At the PET-MAD-S 1.6 (machine-learned potential) level, Ca6Se3O2 (C2/m) (biaxial ε∥ = +1%, (001) plane) shows a lowest ω_opt(Γ) (< 0 if imaginary) of 70.85 cm^-1.

According to rSCAN, RhCu2Al (F-43m) (remark: doubtful: it includes the strain energy of another functional's geometry) has an E_f of -0.39 eV/atom.

At the PET-MAD-S 1.6 (machine-learned potential) level, Nb3N (P-6m2) (on the lattice of Re3N) shows a lowest ω_opt(Γ) (< 0 if imaginary) of -134.8 cm^-1.

According to PBEsol, KNbO3 (R-3) has an E_f of -2.58 eV/atom. In experiments on KNbO3 (orthorhombic perovskite, Amm2), the formation enthalpy is -1336 kJ/mol (powder, 298 K, oxide melt solution calorimetry with thermochemical cycle).